Calculated properties

According to GGA-PBEsol, Y₃Ni₃Sn intermetallic in No. 63 has a mass density of 6.874 g/cm3, a mean nearest-neighbour distance of 2.616 Å, a lattice parameter along the a axis of 4.114 Å, a b-axis length of 9.802 Å, a cell length c of 13.46 Å and an average Ni-site bond length (first coordination sphere) of 2.364 Å.
At the r²SCAN level, PbHg4S5 in P3m1 shows a mass density of 6.992 g/cm3, a mean nearest-neighbour distance of 2.597 Å, a lattice parameter along the a axis of 4.221 Å, a cell length c of 36.01 Å and an average distance from the Pb site to its 4 nearest neighbors of 2.846 Å.
According to r²SCAN, WIr₂Co intermetallic in No. 123 has a mass density of 19.11 g/cm3, a mean nearest-neighbour distance of 2.672 Å, a lattice parameter along the a axis of 3.818 Å, a cell length c of 3.738 Å and a shortest distance between tungsten and a neighbouring atom of 2.672 Å.
At the r²SCAN level, RhIn₂ intermetallic in No. 69 shows a mass density of 8.718 g/cm3, a mean nearest-neighbour distance of 2.726 Å, a lattice parameter along the a axis of 6.287 Å, a b-axis length of 6.293 Å, a cell length c of 12.81 Å and a shortest distance between rhodium and a neighbouring atom of 2.696 Å.
At the r²SCAN level, CaMg₅ZnCu intermetallic in No. 12 shows a mass density of 2.733 g/cm3, a mean nearest-neighbour distance of 2.785 Å, a lattice parameter along the a axis of 9.265 Å, a b-axis length of 10.48 Å, a cell length c of 8.085 Å and a β angle of the conventional unit cell of 115.9 deg.
At the r²SCAN level, La₂AsBi in No. 74 shows a mass density of 7.019 g/cm3, a mean nearest-neighbour distance of 3.175 Å, a lattice parameter along the a axis of 9.078 Å, a b-axis length of 12.86 Å and a cell length c of 9.108 Å.
According to GGA-PBEsol, zinc europium antimonide (Zn₂EuSb₂) in No. 164 has a mass density of 6.937 g/cm3, a mean nearest-neighbour distance of 2.784 Å, a lattice parameter along the a axis of 4.486 Å, a cell length c of 7.228 Å and an average distance from the Zn site to its 11 nearest neighbors of 3.289 Å. In experiments on it, a = 4.487, c = 7.612 Å (trigonal, single crystal, single-crystal X-ray diffraction).
At the GGA-PBEsol level, indium lutetium nitride (InLu₅N₆) in No. 12 shows a mass density of 11.43 g/cm3, a mean nearest-neighbour distance of 2.320 Å, a lattice parameter along the a axis of 5.763 Å, a b-axis length of 9.972 Å, a cell length c of 5.761 Å and a β angle of the conventional unit cell of 109.6 deg.
According to r²SCAN, chromium aluminum nitride (Cr₂AlN) in No. 194 has a mass density of 5.202 g/cm3, a mean nearest-neighbour distance of 2.178 Å, a lattice parameter along the a axis of 2.866 Å, a cell length c of 13.01 Å and an average distance from the Cr site to its 3 nearest neighbors of 2.009 Å.
At the r²SCAN level, lutetium monotelluride in No. 187 shows a mass density of 9.090 g/cm3, a mean nearest-neighbour distance of 3.049 Å, a lattice parameter along the a axis of 4.011 Å, a cell length c of 3.968 Å and an average distance from the Lu site to its 6 nearest neighbors of 3.049 Å.
According to r²SCAN, Co₂MoTi₃Si₂Ge in No. 44 has a mass density of 6.549 g/cm3, a mean nearest-neighbour distance of 2.421 Å, a lattice parameter along the a axis of 6.899 Å, a b-axis length of 10.86 Å and a cell length c of 6.585 Å.
At the rev-vdW-DF2 level, MnGeSe₄ in No. 10 (magnetic moments reversed on every other (010) plane) shows a mass density of 5.646 g/cm3 and a mean nearest-neighbour distance of 2.478 Å.
According to r²SCAN, InSbTe₂ in No. 74 has a mass density of 6.528 g/cm3, a mean nearest-neighbour distance of 3.136 Å, a lattice parameter along the a axis of 8.881 Å, a b-axis length of 12.65 Å and a cell length c of 8.910 Å.
According to HSE, calcium manganese niobium oxide (CaMn₂NbO₆) in No. 1 has a mass density of 4.724 g/cm3, a mean nearest-neighbour distance of 1.965 Å, a lattice parameter along the a axis of 5.196 Å, a b-axis length of 5.294 Å, a cell length c of 5.707 Å and an average distance from the Ca site to its 6 nearest neighbors of 2.369 Å.
According to GGA-PBEsol, GdLaGeN₂O₂ in No. 156 has a mass density of 6.031 g/cm3, a mean nearest-neighbour distance of 2.038 Å, a lattice parameter along the a axis of 3.862 Å, a cell length c of 9.142 Å and an average distance from the Gd site to its 7 nearest neighbors of 2.427 Å.
At the r²SCAN level, magnesium scandium gallium oxide (Mg₂Sc₃GaO₈) in No. 166 shows a mass density of 3.897 g/cm3, a mean nearest-neighbour distance of 2.023 Å, a lattice parameter along the a axis of 6.170 Å, a cell length c of 14.78 Å and an average distance from the Sc site to its 6 nearest neighbors of 2.108 Å.
According to r²SCAN, Mn₂Pd₄InBi intermetallic in No. 166 has a mass density of 10.46 g/cm3, a mean nearest-neighbour distance of 2.727 Å, a lattice parameter along the a axis of 4.568 Å, a cell length c of 22.65 Å and an average distance from the Bi site to its 8 nearest neighbors of 2.856 Å.
According to HSE, scandium orthophosphate in No. 180 has a mass density of 2.180 g/cm3, a mean nearest-neighbour distance of 1.598 Å, a lattice parameter along the a axis of 5.493 Å, a cell length c of 12.24 Å and an average distance from the Sc site to its 4 nearest neighbors of 1.959 Å. As measured, ScPO4 (tetragonal, I41/amd) has a density of 3.7 g/cm³.
According to r²SCAN, TiZnP₂O₈ in No. 12 has a mass density of 3.716 g/cm3, a mean nearest-neighbour distance of 1.589 Å, a lattice parameter along the a axis of 7.908 Å, a b-axis length of 5.248 Å, a cell length c of 6.545 Å and a β angle of the conventional unit cell of 94.15 deg.
According to r²SCAN, SnGa4Te7 in Pc has a mass density of 5.177 g/cm3, a mean nearest-neighbour distance of 2.647 Å, a lattice parameter along the a axis of 8.272 Å, a b-axis length of 7.323 Å, a cell length c of 14.29 Å and a β angle of the conventional unit cell of 106.9 deg.
According to r²SCAN, HgGa₆Al intermetallic in No. 123 (at a pressure of 10 GPa) has a mass density of 8.200 g/cm3, a mean nearest-neighbour distance of 2.739 Å and an average distance from the Hg site to its 12 nearest neighbors of 2.920 Å.
According to GGA-PBEsol, strontium palladium iodide (Sr₂PdI) in No. 11 has a mass density of 5.259 g/cm3, a mean nearest-neighbour distance of 3.128 Å, a lattice parameter along the a axis of 6.348 Å, a b-axis length of 4.471 Å, a cell length c of 9.238 Å and a β angle of the conventional unit cell of 100.2 deg.
At the r²SCAN level, platinum germanide (Pt₇Ge₄) in No. 44 shows a mass density of 15.36 g/cm3, a mean nearest-neighbour distance of 2.493 Å, a lattice parameter along the a axis of 3.651 Å, a b-axis length of 14.70 Å, a cell length c of 6.674 Å and an average Pt-site bond length (first coordination sphere) of 2.933 Å.
At the GGA-PBEsol level, CrFe₄Rh intermetallic in No. 216 (+2.25% biaxial strain parallel to (001)) (remark: doubtful) shows a mass density of 8.859 g/cm3, a mean nearest-neighbour distance of 2.428 Å, a shortest bond length from Cr to its first coordination sphere of 2.670 Å, a longest Cr–X distance (X = first-shell neighbor) of 2.846 Å and a relative change in the (001) interplanar spacing of -1.641 %.